Simulation summary

[PBEsol] ordered In0.5Al0.5Sb in P-4m2, No. 115, uniaxially strained by +1% along [100]: hole conductivity effective mass (directional harmonic mean) = 0.075 m_0, E_strain = 0.641 meV per atom, σ (uniaxial, tension positive) = 0.649 GPa
[PBEsol] ordered Ge1.5Si1.5N4 in P-6, No. 174 (remark: doubtful): hole conductivity effective mass (directional harmonic mean) = 4.683 m_0
[PBE+D3(BJ)] ordered Bi2S1.5Te1.5 in R3m, No. 160, uniaxially strained by -2% along [1-100]: hole conductivity effective mass (directional harmonic mean) = 0.413 m_0, E_strain = 2.273 meV per atom, σ (uniaxial, tension positive) = -1.226 GPa
[PBEsol] PbTiO3 in Pm-3m, on the lattice of PbHfO3 (remark: doubtful): hole conductivity effective mass (directional harmonic mean) = 1.671 m_0
[r2SCAN] CrPO5 in P4/n (remark: doubtful): hole conductivity effective mass (directional harmonic mean) = 5.231 m_0
[PBEsol+D3] CuAu-ordered AlInAs2 in P-4m2: hole conductivity effective mass (directional harmonic mean) = 0.125 m_0
[PBEsol] Cl3CsCu2 in Cmcm, No. 63, +4.5% (001) biaxial strain (remark: doubtful): hole conductivity effective mass (directional harmonic mean) = 3.790 m_0
[PBE] AlGa2N4Sc in P3m1, No. 156, (0001) plane strained biaxially by +3.6%, remaining dimensions unchanged: hole conductivity effective mass (directional harmonic mean) = 2.248 m_0, E_strain = 35.29 meV per atom, mean in-plane stress σ∥ (positive = tensile) = 12.03 GPa
[PBEsol] AlN4Sc2Y in I-4m2, No. 119: hole conductivity effective mass (directional harmonic mean) = 0.317 m_0
[PBE] HT-clinoenstatite magnesium metasilicate, -0.75% (001) biaxial strain (remark: doubtful): hole conductivity effective mass (directional harmonic mean) = 3.583 m_0
[LDA] 3R-MoS2 in R3m: hole conductivity effective mass (directional harmonic mean) = 0.697 m_0; vs expt.: MoS2 (2H, P63/mmc): hole mass 0.8 m_e (in the basal plane, 20 K, ARPES)
[LDA] Lu2GaYO6 in P-6m2: hole conductivity effective mass (directional harmonic mean) = 2.019 m_0
[PBEsol+D3(BJ)] CdMg2ZnS3Se in Cm, +2.4% biaxial strain in the (001) plane: hole conductivity effective mass (directional harmonic mean) = 0.466 m_0, E_strain = 3.813 meV per atom, mean in-plane stress σ∥ (positive = tensile) = 1.151 GPa
[LDA] LiTaO3 in R-3c: hole conductivity effective mass (directional harmonic mean) = 1.612 m_0
[PBE+D3(BJ)] HgPbSeTe in P3m1, No. 156: hole conductivity effective mass (directional harmonic mean) = 0.559 m_0
[r2SCAN+rVV10] Ca2O6ScV in I4/m, No. 87, +2% (001) biaxial strain (remark: doubtful): hole conductivity effective mass (directional harmonic mean) = 2.141 m_0